Computed values

PBEsol run on Hg2 Pb1 S4 Zn1 (I-42m) finished: Debye temperature from elastic constants = 126.8 K
PBEsol run on Ag2 Ba2 La2 S5 Se1 (Cm) finished: ΔEf = -1.65 eV/atom
r2SCAN run on Ba2 S3 Y1 (P-3m1) finished: bulk resistivity at room temperature = 35.3 μΩ·cm
DD-r²SCANH run on C2 Si1 Ti1 (P6_3mc), -1.5% biaxial strain in the (10-10) plane finished: theoretical minimum direct energy gap = 1.551 eV
HISS run on C4 Ge1 Si3 (P-4m2), -1.5% uniaxial strain along [001] finished: theoretical minimum direct energy gap = 2.765 eV
PBEsol run on As2 Nb3 P2 Ta1 (Cm) finished: volume = 16.3 Å3/atom
evGW0@r²SCAN run on M-YTaO4 finished: theoretical VBM–CBM gap = 6.27 eV; vs expt.: band gap = 5.0 eV (transmittance)
PBEsol run on Y2Zn2AsSbO2 (P4mm) finished: electron band mass = 1.11 m0
PBEsol run on Ge1 Hf1 Ir1 Li1 (F-43m) finished: lowest zone-center optical phonon frequency (negative if imaginary) = 165.1 cm⁻¹, κl,avg (300 K) = 12.69 W/(m·K), isotopically pure lattice thermal conductivity κ_pure at 300 K, averaged over x, y and z = 13.18 W/(m·K), ⟨ε∞⟩ = 16.63, directionally averaged long-wavelength refractive index = 4.078, double refraction (ne − no) = 0.000
HSE06 run on Cd3 S1 Se3 Sn1 (R3m) finished: theoretical VBM–CBM gap = 0.00 eV
vdW-DF-cx run on ScZrSnC (P-3m1) finished: density of states within about 0.2 eV of the Fermi energy = 0.449 states/eV per atom
HSE06+BSE run on HfZrSi2O8 (I-4), +1.2% biaxial strain in the (001) plane finished: lowest direct exciton binding energy = 0.926 eV, lowest bright exciton energy = 5.246 eV, refractive index at 589 nm including excitonic effects = 2.095
r2SCAN run on C4 Ge2 Pb5 Sn1 (P1) finished: ΔEf = 1.01 eV/atom
HISS run on graphite (C) (P63/mmc), +2% uniaxial strain along [1-100] finished: theoretical VBM–CBM gap = 0.00 eV; vs expt.: unstrained C (graphite, P63/mmc): band gap = 0.0 eV (0 K)
r²SCAN+rVV10 run on S1 Te1 W1 (R3m), -1% biaxial strain in the (0001) plane finished: volume = 21.3 Å3/atom
r²SCAN-L run on Cl1 Cs1 O6 Ti1 (P312), +1.2% biaxial strain in the (0001) plane finished: strain energy = 2.693 meV atom⁻¹, direction-averaged in-plane stress σip (positive for tension) = 2.642 GPa
HSE06 run on Ag2Al2STe3 (C2), at 1.5 GPa finished: volume = 27.4 Å3/atom
HSE06+D3(BJ) run on Sn3S5Se (P31m), +1.5% biaxial strain in the (0001) plane finished: theoretical minimum direct energy gap = 2.224 eV, strain energy = 4.941 meV atom⁻¹, direction-averaged in-plane stress σip (positive for tension) = 2.320 GPa
HSE06 run on Ir3 Ni1 Si2 (P-4m2) finished: theoretical VBM–CBM gap = 0.00 eV
LDA run on Co1 Si2 Zr2 (C2/m), +1.6% uniaxial strain along [010], other dimensions held finished: density of states within about 0.2 eV of the Fermi energy = 0.731 states/eV per atom
RPA@r²SCAN run on Al1 B6 Mg2 (R-3m) finished: ΔEf = -0.17 eV/atom
r2SCAN run on Hg1 Mg1 S3 Zn1 (Pmm2) finished: volume = 22.6 Å3/atom
PET-MAD-S 1.6 (machine-learned potential) run on K5H3F2 (C2/m) finished: GH = 14.75 GPa, isotropic Young's modulus in the Voigt–Reuss–Hill (VRH) scheme = 35.66 GPa, Poisson's ratio (Hill) = 0.209, polycrystalline P-wave velocity = 4.582 km/s, polycrystalline transverse sound velocity = 2.780 km/s, Debye temperature from elastic constants = 333.8 K
r2SCAN run on Ga6 S2 Sb3 Se1 (C2/m) finished: volume = 21.2 Å3/atom